TaSr2N3 [C2/c] by HSE06 hybrid DFT -> mean atomic volume 17.8 Å³/atom; vs expt.: volume 17.68 Å³/atom (diffraction)
Ti4AgIn [Cmmm] by r2SCAN meta-GGA -> mean atomic volume 17.8 Å³/atom
Mg2HgZnS4 [I-42m] by HSE06 hybrid DFT -> mean atomic volume 22.7 Å³/atom
In2ScSe4 [R-3m] by vdW-DF-cx -> mean atomic volume 27.1 Å³/atom